Formula; Symmetry; System; experiment; Method; Remark; Result
ordered Ba0.5Sr0.5C2; #12; m/n superlattice, m = 2, n = 2; -; DFT-PBEsol; -; average volume per atom 20.6 Å³/atom
BiIn2CoLa; #123; -; -; hybrid DFT (HSE06); -; average volume per atom 25.5 Å³/atom
Nb2TaGe2; #127; -; -; PBEsol+DMFT; -; calculated electronic band gap 0.00 eV
MoTiS2Se2; #156; -; -; r2SCAN+rVV10; -; DOS within ~0.4 eV of EF 0.272 states/eV per atom
SnAlTi6; #164; m/n superlattice, m = 2, n = 2; -; PET-MAD-S 1.6 (machine-learned potential); -; "G_Hill 40.50 GPa; Young's modulus (Voigt–Reuss–Hill average) 108.2 GPa; Poisson's ratio (Voigt–Reuss–Hill average) 0.336; polycrystalline P-wave velocity 5.620 km s⁻¹; polycrystalline transverse sound velocity 2.796 km s⁻¹; elastic Debye temperature θD 360.9 K"
CsSbS2; #160; -; CsSbS2 (P21/c): volume 32.64 Å³/atom (diffraction); DFT (r2SCAN); -; average volume per atom 29.4 Å³/atom
ordered IrSn0.5Ge0.5; #187; m/n superlattice, m = 1, n = 1; -; WC; -; average volume per atom 17.7 Å³/atom
AuO; #12; -; -; rev-vdW-DF2; -; median of the optical transition energies 1.592 eV
Ba2Sr2SbBiO; Cm; 2 + 2 superlattice; -; vdW-DF-cx; -; effective mass of electrons 0.25 m_0
ordered Hf2In0.5Ga0.5C; #166; m/n superlattice, m = 2, n = 2; -; DFT-PBEsol; -; average volume per atom 16.5 Å³/atom
ordered PbSi2.5Ge2.5; #2; m/n superlattice, m = 2, n = 2; -; DFT (r2SCAN); -; "calculated density 5.276 g/cm3; nearest-neighbor distance averaged over all atoms 2.437 angstrom; lattice parameter a 7.106 angstrom; b 8.151 angstrom; c 9.977 angstrom; average distance between Ge and its 4 nearest neighbours 2.507 angstrom"
wolframite-type MoMnO4; -; -; -; DFT-PBEsol; not the ground state; largest on-site spin moment 4.151 μ_B
Ta2NbMo3; R-3m; -; -; PBEsol+DMFT; -; calculated electronic band gap 0.00 eV
RuCo3Y2Si2Ge2; #25; m/n superlattice, m = 1, n = 1; -; DFT-PBEsol; doubtful; largest on-site spin moment 0.140 μ_B
Ti2ON; #189; m/n superlattice, m = 2, n = 2; -; DFT (r2SCAN); -; DOS within ~0.4 eV of EF 0.460 states/eV per atom
ScSe; P63/mmc; -; -; SCAN; -; DOS within ~0.4 eV of EF 0.502 states/eV per atom
ordered Ta0.5Nb0.5SeS; #6; m/n superlattice, m = 2, n = 2; -; HSE06+D3(BJ); doubtful: this method may have relaxed the cell to another structure than the given one; average volume per atom 19.0 Å³/atom
ordered NbAs0.5P0.5; #8; -; -; DFT (r2SCAN); -; "lattice parameter a 12.09 angstrom; b 3.391 angstrom; c 6.805 angstrom; calculated density 7.234 g/cm3; nearest-neighbor distance averaged over all atoms 2.557 angstrom; ∠(a, c) of the conventional cell 106.2 deg"
Zr3AlC; Pm-3m; -; -; DFT (r2SCAN); -; average volume per atom 18.5 Å³/atom
ordered CaAlGaSn0.5Ge0.5; #65; m/n superlattice, m = 1, n = 1; -; vdW-DF2; -; average volume per atom 24.1 Å³/atom
HfRb2F4Br2; #12; -; -; DFT (r2SCAN); -; E_f -3.15 eV atom⁻¹
AlAs; #136; -; AlAs (zincblende, F-43m): density 3.76 g/cm³ (calculated from lattice parameter); hybrid DFT (HSE06); -; "lattice parameter a 6.900 angstrom; c 4.030 angstrom; calculated density 3.528 g/cm3; nearest-neighbor distance averaged over all atoms 2.442 angstrom; average distance between As and its 4 nearest neighbours 2.459 angstrom"
AlScTe3; #25; m/n superlattice, m = 2, n = 2; -; hybrid DFT (HSE06); -; "calculated density 3.865 g/cm3; nearest-neighbor distance averaged over all atoms 2.672 angstrom; lattice parameter a 7.879 angstrom; b 7.902 angstrom; c 12.55 angstrom; average distance between Al and its 4 nearest neighbours 2.652 angstrom"
Pd2V5Nb5; #47; m/n superlattice, m = 1, n = 1; -; DFT-PBEsol; -; average volume per atom 15.3 Å³/atom
CuCo2Sn; P4/mmm; -; -; BLYP; doubtful: it includes the strain energy of another functional's geometry; E_f 0.40 eV atom⁻¹
ordered SnMo0.5W0.5O4; #44; m/n superlattice, m = 1, n = 1; -; DFT (r2SCAN); -; average volume per atom 11.9 Å³/atom
LaCN2Br; #11; -; -; DFT-PBEsol; doubtful; effective mass of electrons 1.74 m_0
PtCuSc3; #10; m/n superlattice, m = 1, n = 1; -; PET-MAD-S 1.6 (machine-learned potential); -; bulk modulus 88 GPa
Co3Ir2; #139; -; -; DFT-PBEsol; -; average volume per atom 11.9 Å³/atom
SnZrHf2S7Te; #6; m/n superlattice, m = 2, n = 2; -; r2SCAN+D3(BJ); -; average volume per atom 23.9 Å³/atom
PbCaP2; #122; -; -; TASK; -; calculated electronic band gap 1.53 eV
ordered CuAl0.5Ga0.5O2; #187; m/n superlattice, m = 2, n = 2; -; DFT-PBEsol; -; effective mass of electrons 0.65 m_0